{"formula": "tetrataenite (FeNi)", "case": "(110) facet, 14.0 Å thick film", "xc": "DFT-r2SCAN", "total magnetic moment per atom [μB/atom]": 1.77}
{"formula": "Ni₆FeMn", "sg": "No. 225", "xc": "DFT-r2SCAN", "total magnetic moment per atom [μB/atom]": 1.36}
{"formula": "Ni₃Cl₅Br", "sg": "No. 8", "case": "freestanding sheet, 2-layer slab", "xc": "vdW-DF2", "total magnetic moment per atom [μB/atom]": 0.67}
{"formula": "CuAg₂Ir₆Co₃", "sg": "No. 6", "xc": "DFT-r2SCAN", "total magnetic moment per atom [μB/atom]": 0.71}
{"formula": "Heusler GaMnCo₂(110)", "case": "6.0 Å thick film", "xc": "DFT-PBEsol", "total magnetic moment per atom [μB/atom]": 1.17}
{"formula": "Co₉Rh₂Ir", "sg": "No. 189", "xc": "DFT-PBE", "total magnetic moment per atom [μB/atom]": 1.41}
{"formula": "NiCoFe₂", "sg": "No. 123", "xc": "DFT-PBE", "total magnetic moment per atom [μB/atom]": 2.02}
{"formula": "MnCdSSe(112̄0)", "sg": "No. 160", "case": "5.7 Å thick film", "xc": "DFT-PBEsol", "remark": "not the ground state", "total magnetic moment per atom [μB/atom]": 1.01}
{"formula": "VTa₂TiO₈", "sg": "No. 10", "xc": "DFT-PBEsol", "total magnetic moment per atom [μB/atom]": 0.21}
{"formula": "PtCo", "case": "thin (112̄0)-oriented layer, thickness ≈ 8 Å, indexed as {110} in the underlying cubic cell", "xc": "optB88-vdW", "total magnetic moment per atom [μB/atom]": 1.12}
{"formula": "Cu2MnSnS4", "sg": "Fmm2", "xc": "DFT (LDA)", "total magnetic moment per atom [μB/atom]": 0.55, "measured": "Cu2MnSnS4 (I-42m): saturation moment per atom 0.5875 μB (in a saturating field, 1.4 K, vibrating-sample magnetometry)"}
{"formula": "Fe₂O₃(0001)", "sg": "No. 167", "case": "6.6 Å thick film", "xc": "DFT (LDA)", "total magnetic moment per atom [μB/atom]": 0.93}
{"formula": "Fe", "case": "thin (001)-oriented layer, approx. thickness 7 Å, Co instead of the outermost Fe", "xc": "DFT-PBE", "total magnetic moment per atom [μB/atom]": 2.27}
{"formula": "FeLiI₄", "sg": "No. 12", "xc": "vdW-DF2", "total magnetic moment per atom [μB/atom]": 0.73}
{"formula": "CoAg", "sg": "R-3m", "case": "(11-20) surface, 5.4 Å film", "xc": "WC", "total magnetic moment per atom [μB/atom]": 0.91}
{"formula": "CoSi", "case": "thin (110)-oriented layer, approx. thickness 10 Å, Ir instead of the outermost Co", "xc": "DFT-PBE", "total magnetic moment per atom [μB/atom]": 0.17}
{"formula": "CoFe₂Mn(110)", "sg": "No. 99", "case": "3.9 Å thick film", "xc": "DFT-r2SCAN", "total magnetic moment per atom [μB/atom]": 2.83}
{"formula": "L12 Pd₃Co(111)", "case": "6.7 Å thick film", "xc": "DFT-PBE", "total magnetic moment per atom [μB/atom]": 0.77}
{"formula": "NiPdCoFe₃(010)", "sg": "No. 38", "case": "5.5 Å thick film", "xc": "DFT-PBEsol", "total magnetic moment per atom [μB/atom]": 1.92}
{"formula": "Pd₂CuRh₃", "sg": "No. 189", "xc": "DFT (LDA)", "total magnetic moment per atom [μB/atom]": 0.18}
{"formula": "Heusler MnCo₂Si", "sg": "No. 225", "xc": "DFT (LDA)", "total magnetic moment per atom [μB/atom]": 1.25, "measured": "saturation moment per atom 1.195 μB (single crystal, 5 K, SQUID magnetometry)"}
{"formula": "tetragonal FeTe", "case": "freestanding sheet, 1L", "xc": "DFT (LDA)", "total magnetic moment per atom [μB/atom]": 0.95}
{"formula": "Au₃Pd₂", "case": "thin (100)-oriented layer, film thickness ~8 Å, {211}-oriented with respect to the parent cubic axes, Co in place of the outermost Pd", "xc": "DFT-PBE", "total magnetic moment per atom [μB/atom]": 0.39}
{"formula": "CrTiO₄", "sg": "No. 65", "xc": "optB88-vdW", "total magnetic moment per atom [μB/atom]": 0.33}
{"formula": "Co₄Rh", "sg": "No. 87", "xc": "RPBE", "total magnetic moment per atom [μB/atom]": 1.52}
{"formula": "rutile VO₂", "sg": "No. 136", "xc": "WC", "total magnetic moment per atom [μB/atom]": 0.33}
{"formula": "FeCoNi", "sg": "I4mm", "case": "(100) surface, 4.9 Å film", "xc": "WC", "total magnetic moment per atom [μB/atom]": 1.71}
{"formula": "CoFe", "case": "(010) film, about 10 Å thick ({110} on the underlying cubic axes)", "xc": "optB88-vdW", "total magnetic moment per atom [μB/atom]": 2.15}
{"formula": "Ru", "case": "(111) film, about 11 Å thick, with Co for the outermost Ru", "xc": "DFT-PBEsol", "total magnetic moment per atom [μB/atom]": 0.70}
{"formula": "CuCo₃", "sg": "No. 139", "xc": "DFT-PBEsol", "total magnetic moment per atom [μB/atom]": 1.23}
{"formula": "CoNiSi2", "sg": "Pmm2", "xc": "DFT-PBE", "total magnetic moment per atom [μB/atom]": 0.09}
{"formula": "CoNiBr4", "sg": "C2/m", "xc": "AM05", "total magnetic moment per atom [μB/atom]": 0.83}